Simulation summary

Task: estimate the DFT-PBEsol result for K₆OS₂ [P3̄m1, No. 164].
Answer: strong-absorption onset (α = 10 μm⁻¹) 3.137 eV, reflectance R at λ = 589 nm 14.13 %, 589 nm refractive index 2.197, optical extinction coefficient at a wavelength of 589 nm 0.117, 193 nm refractive index 1.231 and optical extinction coefficient at a wavelength of 193 nm 1.245

Q: What does SevenNet-0 (machine-learned potential) give for K₂Ga₂O₂TeS [Pmm2, No. 25] (3/3 superlattice)?
A: The enthalpy of formation is -1.16 eV/atom.

Task: estimate the DFT-r2SCAN result for rock-salt NbC [Fm-3m].
Answer: lattice constant a 4.482 Å, calculated density 7.741 g/cm³, mean NN distance 2.241 Å and mean nearest-neighbour (NN) distance of niobium for a coordination number of 6 2.241 Å
In experiments on it, a = 4.477 Å (rock salt) and the density is 7.82 g/cm³ (cubic, 298 K).

Q: What does DFT-r2SCAN give for Cs2Pb2AsP [R3m] (1 + 1 superlattice)?
A: The electron effective mass m* is 0.48 m_0.

Task: estimate the DFT-PBEsol result for BeHgSiGeAs₄ [P2, No. 3] (2/2 superlattice).
Answer: electron effective mass m* 0.24 m_0

Q: What does SevenNet-l3i5 (machine-learned potential) give for TiPtCuAu [I4̄m2, No. 119]?
A: The VRH shear modulus G is 32.51 GPa, the isotropic Young's modulus in the Voigt–Reuss–Hill (VRH) scheme is 91.42 GPa, the elastic constant C11 is 184.1 GPa, the elastic constant C12 is 160.5 GPa, the elastic constant C13 is 141.0 GPa and the elastic constant C33 is 207.8 GPa.

Task: estimate the PBEsol+DMFT result for niobium arsenide [I4₁md, No. 109].
Answer: maximum long-time d-shell magnetic moment in the paramagnetic phase 0.080 μ_B, largest instantaneous d-electron local moment 1.731 μ_B and m*/m_band 1.089

Task: estimate the PBEsol+DMFT result for HfZrTi₂Ge₂ [P4mm, No. 99] (1/1 superlattice).
Answer: maximum long-time d-shell magnetic moment in the paramagnetic phase 0.298 μ_B, largest instantaneous d-electron local moment 1.659 μ_B and m*/m_band 1.244

Task: estimate the DFT-PBEsol result for aluminum nitride [F4̄3m, No. 216].
Answer: computed band gap 3.18 eV
As measured, AlN (F-43m) has a band gap of 5.4 eV (zincblende, 298 K).

Q: What does PET-OMAD-S (machine-learned potential) give for ScHfN2 [P4/mmm]?
A: The enthalpy of formation is -2.10 eV/atom.

Q: What does DFT-r2SCAN give for LuVCo₄ [F4̄3m, No. 216]?
A: The net magnetic moment μ is 1.34 μB/atom.

Task: estimate the TM result for antifluorite dimagnesium carbide.
Answer: enthalpy of formation 0.20 eV/atom

Task: estimate the PET-OMat-S (machine-learned potential) result for Y₃PtZn₂ [P4/mmm, No. 123].
Answer: enthalpy of formation -0.68 eV/atom

Q: What does DFT-PBEsol give for CdSbP [R3m, No. 160]?
A: The average volume per atom is 22.7 Å³/atom.

Task: estimate the DFT-r2SCAN result for HfIr [P4/mmm, No. 123].
Answer: lattice constant a 3.078 Å, lattice parameter c 3.628 Å, calculated density 17.91 g/cm³, mean NN distance 2.833 Å and mean nearest-neighbour (NN) distance of hafnium for a coordination number of 12 2.915 Å

Task: estimate the SevenNet-l3i5 (machine-learned potential) result for LaCuO3 [R-3c].
Answer: enthalpy of formation -2.01 eV/atom

Q: What does WC give for L12 FePt3 [Pm-3m] (remark: not the ground state)?
A: The average DOS within approximately ±0.4 eV of the Fermi level is 1.064 states/eV per atom, the spin polarization around the Fermi energy is -39.15 % and the largest local magnetic moment (spin contribution) is 3.289 μ_B.
Experimentally, it has an ordered moment of 3.3 μB (Cu3Au type, for Fe, atomically ordered, neutron diffraction).

Q: What does r2SCAN+rVV10 give for bismuth niobate [Cmc2₁, No. 36]?
A: The average volume per atom is 13.6 Å³/atom.
In the lab, BiNbO4 (P-1) shows a volume of 13.55 Å³/atom (diffraction).

Task: estimate the DFT-r2SCAN result for Zr₄C₃S [Cmmm, No. 65].
Answer: average volume per atom 14.3 Å³/atom

Q: What does DFT-r2SCAN give for IrPtSi2 [P21/c] (2 + 2 superlattice)?
A: The calculated density is 12.58 g/cm³, the mean NN distance is 2.390 Å, the lattice constant a is 7.072 Å, the unit-cell edge length b is 6.057 Å, the lattice parameter c is 5.466 Å and the β angle of the conventional unit cell is 90.15 deg.

Task: estimate the SevenNet-l3i5 (machine-learned potential) result for TaMoRh₂ [P4/mmm, No. 123] (1/1 superlattice).
Answer: elastic constant C44 75.28 GPa, VRH Poisson's ratio 0.403, polycrystalline longitudinal elastic wave velocity vl 5.198 km/s, transverse elastic wave velocity in the polycrystal 2.097 km/s and elastic Debye temperature θD 284.4 K

Task: estimate the PET-OMAD-S (machine-learned potential) result for Ir₄In₃Pb₃ [P2/m, No. 10] (1/1 superlattice).
Answer: enthalpy of formation 0.12 eV/atom

Task: estimate the DFT (LDA) result for an ultrathin sheet of Mn₂Ga₂Se₅ (remark: not the ground state).
Answer: net magnetic moment μ 1.03 μB/atom

Task: estimate the DFT-PBEsol result for NiPdSi [P4/nmm].
Answer: reflectance R at λ = 589 nm 52.62 %, 589 nm refractive index 2.800, optical extinction coefficient at a wavelength of 589 nm 3.033, 193 nm refractive index 1.673 and optical extinction coefficient at a wavelength of 193 nm 1.926

Task: estimate the HSE06+D3(BJ) result for an ultrathin sheet of Ni₂AsSe₂ (bilayer, one layer rotated by 180°, Se directly above As).
Answer: average DOS within approximately ±0.2 eV of the Fermi level 0.290 states/eV per atom

Q: What does DFT-HSE06 give for ReMoB2 [I-4m2] (1 + 1 superlattice) (remark: doubtful: it includes the strain energy of another functional's geometry)?
A: The enthalpy of formation is -0.33 eV/atom.

Task: estimate the rSCAN result for LaYAl₂O₆ [P4/mmm, No. 123] (1/1 superlattice).
Answer: strong-absorption onset (α = 10 μm⁻¹) 5.172 eV, reflectance R at λ = 589 nm 12.79 %, 589 nm refractive index 2.113, optical extinction coefficient at a wavelength of 589 nm 0.000, 193 nm refractive index 2.475 and optical extinction coefficient at a wavelength of 193 nm 0.793

Task: estimate the DFT-PBEsol result for Pt₂Ni [I4/mmm, No. 139].
Answer: net magnetic moment μ 0.45 μB/atom

Task: estimate the PBEsol+D3 result for Cd₂MgSe₂Te [Imm2, No. 44].
Answer: orientationally averaged effective hole mass (harmonic average) 0.276 m_0

Q: What does DFT-HSE06 give for Cu₂As₂SeS [Pmc2₁, No. 26] (1/1 superlattice) (remark: doubtful)?
A: The computed band gap is 0.44 eV.

Q: What does DFT-HSE06 give for InBiTeSe [R3m, No. 160] (1/1 superlattice)?
A: The orientationally averaged effective hole mass (harmonic average) is 0.080 m_0.

Task: estimate the DFT-HSE06 result for AgAuIn₄ [P3̄m1, No. 164] (2/2 superlattice).
Answer: computed band gap 0.00 eV